Computed values

DFT-r2SCAN run on Ba2Au [P-3m1] finished: length of lattice vector a = 4.762 Å, unit-cell edge length c = 7.719 Å, density = 5.167 g/cm3, mean nearest-neighbour distance = 3.267 Å, average distance from Ba to its 3 nearest neighbors = 3.267 Å
DFT-HSE06 run on YZnPO [R-3m, #166] finished: length of lattice vector a = 3.883 Å, unit-cell edge length c = 30.30 Å, density = 5.070 g/cm3, mean nearest-neighbour distance = 2.302 Å, d_min(P–first shell) = 2.368 Å, distance from P to its farthest first-shell neighbor = 2.565 Å; vs measured: a = 3.883 Å
r²SCAN+D3(BJ) run on HfZrSe2Te2 [Cm, #8], (100) biaxial strain, ε = +1.5% finished: length of lattice vector a = 14.58 Å, unit cell dimension b = 3.933 Å, unit-cell edge length c = 6.810 Å, density = 6.566 g/cm3, mean nearest-neighbour distance = 2.751 Å, d_min(Zr–first shell) = 2.697 Å
DFT-HSE06 run on Mg4Te3O [P-43m, #215] finished: length of lattice vector a = 5.941 Å, density = 3.927 g/cm3, mean nearest-neighbour distance = 2.339 Å
DFT-HSE06 run on KNaCu2Se2 [P-3m1] finished: length of lattice vector a = 4.170 Å, unit-cell edge length c = 8.920 Å, density = 4.292 g/cm3, mean nearest-neighbour distance = 2.694 Å, d_min(Na–first shell) = 3.117 Å, distance from Na to its farthest first-shell neighbor = 3.155 Å
HSE06+D3 run on tungsten(VI) chloride [R-3, #148], P = 4 GPa finished: length of lattice vector a = 5.792 Å, unit-cell edge length c = 15.96 Å, density = 4.261 g/cm3, mean nearest-neighbour distance = 2.266 Å, d_min(Cl–first shell) = 2.266 Å, distance from Cl to its farthest first-shell neighbor = 2.266 Å; vs measured: WCl6 (rhombohedral, R-3) at ambient pressure: density = 3.52 g/cm³ (298 K); WCl6 (α, R-3) at ambient pressure: a = 6.088, c = 16.68 Å
DFT-r2SCAN run on Ti2PtNiGe2 [P-4m2, #115] finished: length of lattice vector a = 4.072 Å, unit-cell edge length c = 5.861 Å, density = 8.456 g/cm3, mean nearest-neighbour distance = 2.476 Å
DFT-r2SCAN run on Ca3Ga2O6 [I4/mmm, #139] finished: length of lattice vector a = 3.766 Å, unit-cell edge length c = 18.96 Å, density = 4.393 g/cm3, mean nearest-neighbour distance = 2.001 Å, d_min(Ga–first shell) = 1.853 Å, distance from Ga to its farthest first-shell neighbor = 1.923 Å
DFT-r2SCAN run on Rb2AuBr3Cl [Amm2, #38] finished: length of lattice vector a = 4.465 Å, unit cell dimension b = 10.49 Å, unit-cell edge length c = 10.91 Å, density = 4.178 g/cm3, mean nearest-neighbour distance = 2.771 Å, average distance from Rb to its 8 nearest neighbors = 3.490 Å
DFT-r2SCAN run on CsYHgBr6 [P312, #149], P = 1 GPa finished: length of lattice vector a = 7.328 Å, unit-cell edge length c = 7.306 Å, density = 4.407 g/cm3, mean nearest-neighbour distance = 2.876 Å, d_min(Y–first shell) = 2.795 Å, distance from Y to its farthest first-shell neighbor = 2.795 Å
r²SCAN+D3(BJ) run on 4H-SnS2 [P63mc] finished: length of lattice vector a = 3.659 Å, unit-cell edge length c = 11.92 Å, density = 4.393 g/cm3, mean nearest-neighbour distance = 2.569 Å; vs measured: a = 3.65, c = 11.8 Å (berndtite-4H); SnS2 (berndtite, P-3m1): density = 4.5 g/cm³ (synthetic)
DFT-r2SCAN run on CdScAsS [R3m, #160] finished: length of lattice vector a = 4.242 Å, unit-cell edge length c = 20.70 Å, density = 4.083 g/cm3, mean nearest-neighbour distance = 2.539 Å, average distance from S to its 4 nearest neighbors = 2.586 Å
DFT-r2SCAN run on Ti3Ru2Ir [P4/mmm, #123] finished: length of lattice vector a = 3.086 Å, unit-cell edge length c = 9.165 Å, density = 10.23 g/cm3, mean nearest-neighbour distance = 2.652 Å
DFT-r2SCAN run on Cd2SeTe [P-4m2, #115] finished: length of lattice vector a = 4.497 Å, unit-cell edge length c = 6.326 Å, density = 5.599 g/cm3, mean nearest-neighbour distance = 2.719 Å, d_min(Te–first shell) = 2.815 Å, distance from Te to its farthest first-shell neighbor = 2.815 Å
DFT-r2SCAN run on FrAgF5 [C2/m] finished: length of lattice vector a = 11.23 Å, unit cell dimension b = 4.216 Å, unit-cell edge length c = 7.014 Å, density = 5.438 g/cm3, mean nearest-neighbour distance = 2.132 Å, cell angle beta (conventional cell) = 128.4 degrees
DFT-r2SCAN run on Tl2ZrF6 [P-3m1], +3% biaxial strain in the (0001) plane finished: length of lattice vector a = 6.303 Å, density = 6.340 g/cm3, mean nearest-neighbour distance = 2.191 Å, d_min(F–first shell) = 2.022 Å, distance from F to its farthest first-shell neighbor = 2.022 Å, lattice strain perpendicular to the (0001) planes = -2.769 %
DFT-PBEsol run on Sc5C [R-3m, #166] finished: length of lattice vector a = 3.256 Å, unit-cell edge length c = 40.50 Å, density = 3.171 g/cm3, mean nearest-neighbour distance = 2.728 Å
r²SCAN+D3(BJ) run on Bi3SbS3Te3 [Pm, #6], uniaxial strain ε = -2.4% along [010] finished: length of lattice vector a = 7.245 Å, unit cell dimension b = 4.056 Å, unit-cell edge length c = 10.46 Å, density = 6.848 g/cm3, mean nearest-neighbour distance = 2.891 Å, d_min(Sb–first shell) = 2.670 Å
DFT-r2SCAN run on BaSrCu3O5 [Amm2] finished: length of lattice vector a = 3.667 Å, unit cell dimension b = 3.959 Å, unit-cell edge length c = 19.40 Å, density = 5.844 g/cm3, mean nearest-neighbour distance = 2.055 Å, d_min(O–first shell) = 1.858 Å
DFT-PBEsol run on LaMn2Ge2N [Cmmm] finished: length of lattice vector a = 5.647 Å, unit cell dimension b = 5.654 Å, unit-cell edge length c = 5.517 Å, density = 7.694 g/cm3, mean nearest-neighbour distance = 2.292 Å, d_min(La–first shell) = 2.758 Å
DFT-PBEsol run on Zr2InS4 [P2/m, #10] finished: length of lattice vector a = 6.198 Å, unit cell dimension b = 3.566 Å, unit-cell edge length c = 7.710 Å, density = 4.150 g/cm3, mean nearest-neighbour distance = 2.626 Å, cell angle beta (conventional cell) = 92.39 degrees
DFT-r2SCAN run on Al3NPAs [Cm, #8] finished: length of lattice vector a = 12.18 Å, unit cell dimension b = 3.643 Å, unit-cell edge length c = 5.097 Å, density = 3.246 g/cm3, mean nearest-neighbour distance = 2.082 Å, average distance from As to its 4 nearest neighbors = 2.415 Å
DFT-r2SCAN run on SrHgSi [P6_3/mmc, #194], uniaxial strain ε = +2.4% along [0001] (remark: doubtful: the k-mesh, or the interpolation on it, may be too coarse) finished: length of lattice vector a = 4.475 Å, d_min(Hg–first shell) = 2.584 Å, distance from Hg to its farthest first-shell neighbor = 2.584 Å, mean transverse strain ε_trans = -0.317 %
DFT-r2SCAN run on titanium(IV) oxide(B), uniaxial strain ε = +1% along [010] finished: length of lattice vector a = 12.14 Å, unit cell dimension b = 3.771 Å, unit-cell edge length c = 6.544 Å, density = 3.702 g/cm3, mean nearest-neighbour distance = 1.855 Å, d_min(O–first shell) = 1.764 Å; vs measured: TiO2 (C2/m): a = 12.197, b = 3.754, c = 6.535 Å (on the paper's own axes); unstrained TiO2 (TiO2(B), monoclinic, C2/m): density = 3.73 g/cm³
DFT-HSE06 run on alpha-cristobalite SiO2 [P41212], +3% uniaxial strain along [001] finished: length of lattice vector a = 5.087 Å, unit-cell edge length c = 7.296 Å, density = 2.114 g/cm3, mean nearest-neighbour distance = 1.608 Å, d_min(O–first shell) = 1.608 Å, distance from O to its farthest first-shell neighbor = 1.609 Å; vs measured: unstrained SiO2 (cristobalite, P41212): density = 2.26 g/cm³ (X-ray density, phase in fly ash sintered at 1200 C, X-ray diffraction); unstrained SiO2 (α-cristobalite, P41212): a = 4.97, c = 6.93 Å (298 K)
DFT-r2SCAN run on trimagnesium dinitride [R-3c, #167], P = 16 GPa finished: length of lattice vector a = 5.220 Å, unit-cell edge length c = 13.62 Å, density = 3.128 g/cm3, mean nearest-neighbour distance = 2.014 Å, d_min(N–first shell) = 2.014 Å, distance from N to its farthest first-shell neighbor = 2.126 Å; vs measured: Mg3N2 (cubic, Ia-3) at ambient pressure: density = 2.71 g/cm³ (298 K)
DFT-r2SCAN run on SrMg2H6 [P4/mmm, #123], P = 8 GPa finished: length of lattice vector a = 3.584 Å, unit-cell edge length c = 7.710 Å, density = 2.386 g/cm3, mean nearest-neighbour distance = 1.905 Å, d_min(Sr–first shell) = 2.443 Å, distance from Sr to its farthest first-shell neighbor = 2.534 Å
DFT-r2SCAN run on Ge6SiC [R3m, #160], uniaxial strain ε = +1% along [0001] finished: length of lattice vector a = 3.815 Å, unit-cell edge length c = 37.78 Å, density = 4.978 g/cm3, mean nearest-neighbour distance = 2.250 Å, d_min(Si–first shell) = 1.896 Å, distance from Si to its farthest first-shell neighbor = 1.896 Å
DFT-r2SCAN run on GeSiC2 [P-4m2, #115], (001) biaxial strain, ε = -1.2% finished: length of lattice vector a = 3.119 Å, unit-cell edge length c = 4.492 Å, density = 4.741 g/cm3, mean nearest-neighbour distance = 1.904 Å, d_min(Si–first shell) = 1.886 Å, distance from Si to its farthest first-shell neighbor = 1.886 Å
DFT-r2SCAN run on AgPdIn2Bi2 [F222, #22] finished: length of lattice vector a = 5.798 Å, unit cell dimension b = 9.863 Å, unit-cell edge length c = 9.913 Å, density = 10.10 g/cm3, mean nearest-neighbour distance = 2.965 Å
DFT-r2SCAN run on rhombohedral elemental antimony [R-3m, #166] finished: length of lattice vector a = 4.340 Å, unit-cell edge length c = 11.62 Å, density = 6.399 g/cm3, mean nearest-neighbour distance = 2.922 Å, d_min(Sb–first shell) = 2.922 Å, distance from Sb to its farthest first-shell neighbor = 3.450 Å; vs measured: a = 4.307, c = 11.273 Å (rhombohedral, hexagonal axes), density = 6.68 g/cm³ (grey, 293 K)
DFT-r2SCAN run on InAuNiSn [P3m1], -0.75% biaxial strain in the (11-20) plane finished: length of lattice vector a = 4.139 Å, unit-cell edge length c = 5.198 Å, density = 10.44 g/cm3, mean nearest-neighbour distance = 2.613 Å, d_min(In–first shell) = 2.656 Å, distance from In to its farthest first-shell neighbor = 2.814 Å